Computed values

[r2SCAN+rVV10] triclinic LiAlGe6 in P-1, No. 2: net magnetization = 0.00 μ_B/atom
[r²SCAN] tetragonal ZnGa2ZrN4(102) surface in I-42m, No. 121: specific surface energy = 1.73 J m⁻²
[r²SCAN] pyrite-type CuS2(201) surface: electron work function = 5.36 eV
[HSE] AgAs2 in C2/m: V/N = 23.6 A^3/atom
[r²SCAN] triclinic Dy4Mg2ZrGeO12 in P-1, No. 2: density ρ = 7.57 g cm⁻³, decomposition energy ΔEd (compound minus competing phases) = 32 meV/atom
[r²SCAN] MnFe6Co2 in C2/m, (20-1) surface: specific surface energy = 2.28 J m⁻²
[a photodiode's simulation (drift-diffusion, with HSE06's gap and AMSET on r2SCAN's bands)] tetragonal Bi2ThO4Cl2 in I4/mmm, No. 139, wavelength: 248, thickness: 2000, diameter: 80, bias: 5, gap: HSE06, bands: semilocal: photodiode 3 dB bandwidth = 1.31 GHz, quantum efficiency η at λ = 248 nm = 100 %, product of 3 dB bandwidth and QE = 1.31 GHz, J_sat = 515.2 A/cm²
[r²SCAN] orthorhombic Cu3NbTe2S2 in Cmm2, No. 35: B0 = 40 GPa
[HSE] MgHgS2 in R-3m: theoretical minimum direct energy gap = 3.12 eV, density ρ = 4.92 g cm⁻³, decomposition energy ΔEd (compound minus competing phases) = 59 meV/atom
[r2SCAN+rVV10] trigonal ScGeS3 in P-31m, No. 162: shear modulus = 20 GPa, elastic modulus (E) = 50 GPa
[AMSET without the carriers' screening of phonons (r2SCAN's bands fitted to HSE06's, with spin-orbit coupling)] trigonal SrZn2As2 in P-3m1, No. 164, temperature: 600, bands: hse06, carriers: electrons, doping: 19: AMSET-predicted Seebeck coefficient α at 600 K for 10¹⁹ cm⁻³ electron doping = -309 μV/K, maximum n-type power factor at 600 K (AMSET) = 26.4 μW/(cm K²), (S²σ)_max along the best-performing axis (n-type, T = 600 K, AMSET) = 37.3 μW/(cm K²), AMSET peak σS² along the most favourable axis divided by σS² along the least favourable axis at equal n-type doping and 600 K = 7.2, peak dimensionless figure of merit for electron carriers at 600 K with an assumed phonon thermal conductivity κph = 0.75
[r2SCAN+U] α-VO(SO4) in P4/n, No. 85: ΔEf = -1.91 eV atom⁻¹; vs experiment: VO(SO4) (phase not stated): formation enthalpy = -312.5 kcal/mol (298 K)
[r2SCAN+rVV10] Ba2Zn2TiN4 in P42/mcm: density ρ = 5.97 g cm⁻³, decomposition energy ΔEd (compound minus competing phases) = 145 meV/atom, E_coh per atom = 4.38 eV atom⁻¹
[r²SCAN] Sr2N in R-3m: B0 = 27 GPa; vs experiment: bulk modulus = 33 GPa (synchrotron powder XRD in a diamond-anvil cell at room temperature)
[GGA-PBEsol] monoclinic La2Si2As2P3H in P2_1, No. 4: V/N = 20.4 A^3/atom
[HSE] tetragonal Si2CS2 in I-4m2, No. 119: theoretical energy band gap = 1.51 eV
[r²SCAN] hexagonal Ta2V3Si in P6_3/mmc, No. 194: resistivity ρ at 300 K = 71.8 μΩ-cm
[r2SCAN+rVV10] tetragonal Sr3PbS4 in I4/mmm, No. 139: mean effective mass m* of the heavier charge carrier = 0.29 m₀
[Meep, on r2SCAN] tetragonal Sc15Ru20In4Ga in I4/m, No. 87: WGP ER (λ = 365 nm) = 43.1 dB, WGP transmittance at 365 nm = 62 %
[r2SCAN+rVV10, with independent particles] tetragonal Ta5SiSb2 in I4/mcm, No. 140: thin-film extinction coefficient (k) at λ = 193 nm = 2.21, n (film, λ = 193 nm) = 2.23, thickness for OD 3 at 193 nm = 47 nm
[HSE] zinc blende HgTe, temperature: 300: fractional four-phonon scattering rate Γ4/Γ_tot of heat-carrying phonons at 300 K from the HSE06 Boltzmann transport equation (BTE) = 60.6 %, phonon mean free path at 50% cumulative lattice thermal conductivity at 300 K (BTE, HSE06) = 130.2 nm
[Boltzmann equation in PET-MAD, on a structure that the potential relaxed and DFT didn't] rhombohedral GaAl3N4 in R3m, No. 160, temperature: 300, grain: 20: average κL at 300 K (MLIP, BTE) = 131.23 W/m-K, largest principal value of the lattice thermal conductivity tensor at 300 K (machine learning interatomic potential, phonon BTE) = 166.69 W/m-K, Boltzmann-transport lattice thermal conductivity κl along the poorest-conducting direction at 300 K from a machine-learned force field = 60.31 W/m-K, ratio of κL along the most conductive direction to that along the least conductive at 300 K (Boltzmann transport, ML interatomic potential) = 2.76, mean phonon thermal conductivity κph at 300 K for isotopically pure material (Boltzmann transport, machine-learned force field) = 136.87 W/m-K, avg. phonon linewidth/frequency (300 K, BTE, ML potential) = 0.20 %
[r²SCAN] chalcopyrite ZnSiSb2: density ρ = 5.10 g cm⁻³, decomposition energy ΔEd (compound minus competing phases) = 45 meV/atom, E_coh per atom = 2.84 eV atom⁻¹
[HSE] monoclinic LiAgTiO3 in C2/c, No. 15 (remark: without LO-TO splitting): highest optical phonon frequency at Γ = 649 1/cm